AM05 run on intermetallic La2Pd3IrGa4 (#99) (remark: doubtful: it includes the strain energy of another functional's geometry) finished: ΔHf = -0.76 eV atom⁻¹
LDA run on Sc5InN6 (scandium indium nitride) (#164) finished: ΔHf = -1.93 eV atom⁻¹
GGA-PBEsol run on TiWAs2 (titanium tungsten arsenide) (#44) finished: ΔHf = -0.52 eV atom⁻¹
GGA-PBE run on CuMnP (copper manganese phosphide) (#189) (remark: doubtful: it includes the strain energy of another functional's geometry) finished: ΔHf = -0.11 eV atom⁻¹
GGA-PBE run on NaSb (sodium antimonide) (#194), NiAs-type input structure finished: ΔHf = 0.16 eV atom⁻¹ [experiment: NaSb (P21/c): formation enthalpy -64 kJ/mol, or -0.33 eV/atom (298 K, thermochemical tables)]
WC run on Sr2HfPbO6 (strontium hafnium lead oxide) (#87) finished: ΔHf = -2.77 eV atom⁻¹
GGA-PBE run on ordered InGa0.5Al0.5O3 (#187) (remark: doubtful: it includes the strain energy of another functional's geometry) finished: ΔHf = -1.94 eV atom⁻¹
PBEsol+D3(BJ) run on ordered Hg0.25Zn0.75S0.5Se0.5 (#25) finished: ΔHf = -0.55 eV atom⁻¹
PBE+D3(BJ) run on GaBNAs (P-6m2) finished: ΔHf = 0.20 eV atom⁻¹
PET-OMat-S (machine-learned potential) run on Fe2PI (#166) finished: ΔHf = -0.01 eV atom⁻¹
RPBE run on Al2NP (#156) finished: ΔHf = -0.61 eV atom⁻¹
PET-MAD-S 1.6 (machine-learned potential) run on HfNb5N6 (hafnium niobium nitride) (#187) finished: ΔHf = -1.44 eV atom⁻¹
GGA-PBE run on Au4C2Ge (#160) (remark: doubtful: it includes the strain energy of another functional's geometry) finished: ΔHf = 1.14 eV atom⁻¹
GGA-PBE run on Mn4Co11Si5 (manganese cobalt silicide) (#166) finished: ΔHf = -0.41 eV atom⁻¹
r²SCAN run on LiHgB2C2 (#164) (remark: doubtful: it includes the strain energy of another functional's geometry) finished: ΔHf = -0.05 eV atom⁻¹
MACE-MPA-0+D3(BJ) (machine-learned potential) run on ordered Mg0.5Zn0.5GeO3 (#146) finished: ΔHf = -2.09 eV atom⁻¹
MACE-MPA-0 (machine-learned potential) run on BaPbNb2O6 (Fm-3m) finished: ΔHf = -2.48 eV atom⁻¹
PET-OMat-S (machine-learned potential) run on intermetallic Ni3Cu3Sn2 (#160) finished: ΔHf = -0.05 eV atom⁻¹
r²SCAN run on BiAl3O6 (bismuth aluminum oxide) (#8) (remark: doubtful: it includes the strain energy of another functional's geometry) finished: ΔHf = -2.49 eV atom⁻¹
PET-OMat-S (machine-learned potential) run on ordered InSb0.5As0.5 (#8), Cm ordering finished: ΔHf = -0.16 eV atom⁻¹
SevenNet-0 (machine-learned potential) run on Pt8GeSi7 (Pm) finished: ΔHf = -0.66 eV atom⁻¹
GGA-PBE run on rock-salt VC finished: ΔHf = -0.46 eV atom⁻¹ [experiment: formation enthalpy -24.35 kcal/mol (298 K, sample of questionable purity and stoichiometry, combustion calorimetry)]
LDA run on InGa2Sb3 (indium gallium antimonide) (#156) (remark: doubtful: it includes the strain energy of another functional's geometry) finished: ΔHf = -0.07 eV atom⁻¹
GGA-PBEsol run on intermetallic IrCu3 (#12) finished: ΔHf = 0.10 eV atom⁻¹
optB88-vdW run on LuHgAlC2 (lutetium mercury aluminum carbide) (#115) (remark: doubtful: it includes the strain energy of another functional's geometry) finished: ΔHf = 0.59 eV atom⁻¹
r2SCAN+rVV10 run on InS (C2/m) finished: ΔHf = -0.75 eV atom⁻¹ [experiment: InS (Pnnm): formation enthalpy -138.1 kJ/mol, or -0.7157 eV/atom (298.15 K)]
GGA-PBE run on NbSi3C2Ge2 (#156) (remark: doubtful: it includes the strain energy of another functional's geometry) finished: ΔHf = 0.14 eV atom⁻¹
WC run on LiNbO3-type MnSnO3 (remark: doubtful: it includes the strain energy of another functional's geometry) finished: ΔHf = -1.53 eV atom⁻¹
PBE+D3(BJ) run on intermetallic Au2AgBi (#187) finished: ΔHf = 0.12 eV atom⁻¹
r²SCAN run on RuFeTe4 (ruthenium iron telluride) (#10) finished: ΔHf = -0.23 eV atom⁻¹
r2SCAN+rVV10 run on Nb5Se4 (I4/m) (remark: doubtful: it includes the strain energy of another functional's geometry) finished: ΔHf = -0.79 eV atom⁻¹
PET-OMat-S+D3(BJ) (machine-learned potential) run on GaSbSe3 (#62) finished: ΔHf = -0.37 eV atom⁻¹